According to r²SCAN, orthorhombic SnTi$_3$ (+1% uniaxial strain along [010]) has a lattice parameter along the a axis of 5.716 Å, a unit-cell edge length b of 10.61 Å, a unit-cell parameter c of 4.726 Å, a crystallographic density D$_x$ of 6.082 g cm⁻³, a ⟨d$_{NN}$⟩ of 2.811 Å and a shortest Ti nearest-neighbour distance of 2.761 Å. In experiments on SnTi3 (Cmcm), a = 5.87, b = 10.37, c = 4.76 Å (93 K, powder X-ray diffraction, on the paper's own axes). In experiments on unstrained SnTi3 (P63/mmc), the density is 6 g/cm³.
According to GGA-PBE, brookite (titania) has a lattice parameter along the a axis of 5.179 Å, a unit-cell edge length b of 9.263 Å, a unit-cell parameter c of 5.505 Å, a crystallographic density D$_x$ of 4.017 g cm⁻³, a ⟨d$_{NN}$⟩ of 1.888 Å and a shortest Ti nearest-neighbour distance of 1.867 Å. When TiO2 (Pbca) is measured, a = 9.19 Å (oP24, on the paper's own axes) and the density is 4.14 g/cm³ (brookite, printed as specific gravity).
According to GGA-PBEsol, NbSi$_3$C$_2$Ge$_2$ (space group P3m1, no. 156) (at 6 GPa) has a lattice parameter along the a axis of 3.000 Å, a unit-cell parameter c of 28.28 Å, a crystallographic density D$_x$ of 5.222 g cm⁻³, a ⟨d$_{NN}$⟩ of 2.106 Å, a shortest Si nearest-neighbour distance of 1.817 Å and a relative volume variation of -3.997 %.
At the GGA-PBE level, Ti$_2$ZrHfO$_8$ (space group Pm, no. 6) shows a lattice parameter along the a axis of 5.355 Å, a unit-cell edge length b of 3.442 Å, a unit-cell parameter c of 7.428 Å, a crystallographic density D$_x$ of 6.149 g cm⁻³, a ⟨d$_{NN}$⟩ of 1.981 Å and a β (conventional cell) of 103.3 degrees.
According to GGA-PBEsol, TiPdSi4 (space group F222) (at 20 GPa) has a lattice parameter along the a axis of 4.559 Å, a unit-cell edge length b of 7.666 Å, a unit-cell parameter c of 8.645 Å, a crystallographic density D$_x$ of 5.862 g cm⁻³, a ⟨d$_{NN}$⟩ of 2.507 Å and an average distance from the Pd site to its 10 nearest neighbors of 2.571 Å.
At the r²SCAN level, Zn$_3$CdMg$_2$O$_6$ (space group Pmmm, no. 47) (-0.8% biaxial strain in the (001) plane) shows a lattice parameter along the a axis of 3.030 Å, a unit-cell edge length b of 4.351 Å, a unit-cell parameter c of 9.266 Å, a crystallographic density D$_x$ of 6.160 g cm⁻³, a ⟨d$_{NN}$⟩ of 2.110 Å and a shortest O nearest-neighbour distance of 2.075 Å.
According to GGA-PBE, NiCo$_4$Y (space group P$\bar{6}$m2, no. 187) has a lattice parameter along the a axis of 4.899 Å, a unit-cell parameter c of 3.959 Å, a crystallographic density D$_x$ of 7.735 g cm⁻³, a ⟨d$_{NN}$⟩ of 2.498 Å, a shortest Y nearest-neighbour distance of 2.829 Å and a d$_{max}$ from Y to its first coordination shell of 3.149 Å.
According to r²SCAN, MoTiK$_2$O$_6$ (space group P4/mmm, no. 123) has a lattice parameter along the a axis of 3.906 Å, a unit-cell parameter c of 7.912 Å, a crystallographic density D$_x$ of 4.374 g cm⁻³, a ⟨d$_{NN}$⟩ of 2.082 Å, a shortest O nearest-neighbour distance of 1.870 Å and a d$_{max}$ from O to its first coordination shell of 2.086 Å.